DFT results

Compound; Symmetry; Theory; Remark; ΔE_f [eV per atom]; experiment
AgAuHgSiTe4; I-4, #82; LDA; -; -0.03; -
TaNb2C3; P-6m2, #187; PBE; -; -0.21; -
MoFeAl; I4mm, #107; RPBE; -; -0.18; -
K2TaNbO6; R3m, #160; PBE; doubtful: it includes the strain energy of another functional's geometry; -2.58; -
Sb2AlP2As; I-4m2; MACE-MPA-0 (machine-learned potential); -; 0.01; -
K4CdP2; R-3m, #166; SevenNet-l3i5 (machine-learned potential); -; -0.39; -
rhombohedral Al4C3; -; PBEsol; -; -0.10; formation enthalpy = -207.3 kJ/mol (298 K, solution calorimetry in hydrochloric acid)
CuCa2GaSe4; I-42m, #121; PBE; -; -1.04; -
WNbS3Se; P3m1, #156; PBE+D3(BJ); -; -0.95; -
PbCaZrRuO6; F-43m; PBEsol; -; -2.18; -
TaNbVN3; P-6; PBEsol; -; -1.26; -
ErFe8Al4; I4/mmm; PBE; -; -0.23; -
HfSTe; P-6m2, #187; PBE+D3(BJ); -; -1.04; -
FeBN2; P-6m2; WC; doubtful: it includes the strain energy of another functional's geometry; 0.00; -
columbite TiO2; -; PBE; doubtful; -3.02; TiO2 (phase not stated): formation enthalpy = -939.7 kJ/mol (298.15 K)
Ge9Si; R3m, #160; r²SCAN; doubtful: it includes the strain energy of another functional's geometry; 0.02; -
SrPbZr2O6; Pmm2, #25; LDA; doubtful: it includes the strain energy of another functional's geometry; -3.30; -
CoPdGe2; P21, #4; r²SCAN; doubtful: it includes the strain energy of another functional's geometry; -0.08; -
BaSnHfTiO6; F-43m, #216; MACE-MPA-0 (machine-learned potential); -; -2.92; -
IrCoNi2Si4; Pm, #6; BLYP; -; -0.39; -
MgCdNF; P3m1, #156; PBEsol; -; -0.97; -
Fe3Co2NiB2; P21; PBE; -; -0.21; -
MgZnAl4O8; F-43m, #216; BLYP; doubtful: it includes the strain energy of another functional's geometry; -3.08; -
ThVB4; Cmmm, #65; PET-MAD-S 1.6 (machine-learned potential); -; -0.72; -